DFT (PBEsol) run on CdZn₂Rh₆Ba₃ [C2/m] (remark: doubtful: it relaxed to a cell whose proportions differ from the given one's by over 8%) finished: average DOS within approximately ±0.4 eV of the Fermi level = 0.751 states/eV per atom, modulus of rigidity (Hill average) = 29.92 GPa, Hill-averaged Young's modulus = 79.53 GPa, highest Γ-point phonon frequency of the simulation cell = 239.1 cm^-1, BaRh₂Zn–BaRh₂Cd mixing energy (R3̄m endmembers as reference) = 7.989 meV per atom, Poisson's ratio (Voigt–Reuss–Hill average) = 0.329
rVV10 run on Zr₃SSe₅ [P3m1], biaxially strained by +2% in the (0001) plane finished: lowest optical-branch frequency at the BZ center (negative for an imaginary mode) = 21.01 cm^-1
DFT (PBEsol) run on NiIrCaSi₂ [I4̄m2] finished: elastic stiffness constant C33 = 212.7 GPa, elastic stiffness constant C44 = 85.45 GPa, Poisson's ratio (Voigt–Reuss–Hill average) = 0.279, isotropic aggregate VP = 5.452 km s⁻¹, vt (polycrystal) = 3.018 km s⁻¹, θD from elastic constants = 400.0 K
DFT (PBEsol) run on Al₄ZnSi [I4₁/amd] finished: cell volume per atom = 17.7 Å3/atom
BEEF-vdW run on Al₄V₄Nb₃Ta [Pmm2] finished: average DOS within approximately ±0.4 eV of the Fermi level = 0.909 states/eV per atom, TaVAl–NbVAl mixing energy (Imma endmembers as reference) = 0.846 meV per atom
HISS run on GaRuMg [Pmmm], biaxially strained by +2.4% in the (100) plane finished: lowest optical-branch frequency at the BZ center (negative for an imaginary mode) = 146.8 cm^-1
r2SCAN meta-GGA run on MoHf₃Si₂ [Cmmm] finished: cell volume per atom = 17.4 Å3/atom
r2SCAN meta-GGA run on Ga₆N₂P₂SbAs [P1] finished: average DOS within approximately ±0.4 eV of the Fermi level = 0.044 states/eV per atom
AM05 run on TeSe₂ [P4₁2₁2] (remark: doubtful: it includes the strain energy of another functional's geometry) finished: ΔHf = 0.10 eV/atom
PBEsol+D3(BJ) run on Ag₂BaAs₂ [I4/mmm] finished: cell volume per atom = 21.6 Å3/atom; vs lab value: volume = 23.02 Å³/atom (295 K, diffraction)
BLYP run on AlPt₂ [Fm3̄m] finished: computed band gap = 0.00 eV
r²SCAN+rVV10+SOC run on Cd₂HgBeS₄ [R3m] finished: ΔHf = -0.70 eV/atom
PET-OMAD-S (machine-learned potential) run on Ta₂Si [I4/mcm] finished: elastic stiffness constant C44 = 109.5 GPa, Poisson's ratio (Voigt–Reuss–Hill average) = 0.295, isotropic aggregate VP = 4.792 km s⁻¹, vt (polycrystal) = 2.585 km s⁻¹, θD from elastic constants = 342.2 K
HISS run on Ge5S2Se2Te [R3m] finished: electron effective mass m* = 0.24 m_0
rev-vdW-DF2 run on Mo₃NbTi [R3m] finished: computed band gap = 0.00 eV
r2SCAN meta-GGA run on Sr₃BAsO₃ [P6₃/mmc] (remark: without LO-TO splitting) finished: highest optical phonon frequency at Γ = 1248 cm^-1
HSE06 hybrid DFT run on NaLiGa2S4 [I-4] finished: computed band gap = 4.06 eV
DFT-LDA run on PtNa₂Se₂ [Cmc2₁], -1.2% uniaxial deformation along [010] finished: computed band gap = 0.73 eV
SevenNet-0 (machine-learned potential) run on Nb11Fe [Immm] finished: bulk modulus K = 179 GPa
DFT (PBEsol) run on ZnAg₂ [I4/mmm], biaxially strained by +1.2% in the (100) plane finished: average DOS within approximately ±0.2 eV of the Fermi level = 0.282 states/eV per atom, average Fermi velocity = 11.48 10⁵ m/s
DFT-LDA run on InTi₃N [Pm3̄m], biaxially strained by -1% in the (001) plane (remark: without LO-TO splitting) finished: highest optical phonon frequency at Γ = 647 cm^-1
PET-OMAD-S (machine-learned potential) run on Ti₆C₃N₂ [C2/m] finished: lowest optical-branch frequency at the BZ center (negative for an imaginary mode) = 256.4 cm^-1
PET-OMAD-S (machine-learned potential) run on CuGeSiP₃ [Cm] finished: modulus of rigidity (Hill average) = 44.53 GPa, Hill-averaged Young's modulus = 115.4 GPa, Poisson's ratio (Voigt–Reuss–Hill average) = 0.296, isotropic aggregate VP = 6.288 km s⁻¹, vt (polycrystal) = 3.384 km s⁻¹, θD from elastic constants = 426.8 K
HISS run on AuAg₂Y₂Ca [I4mm] finished: computed band gap = 0.00 eV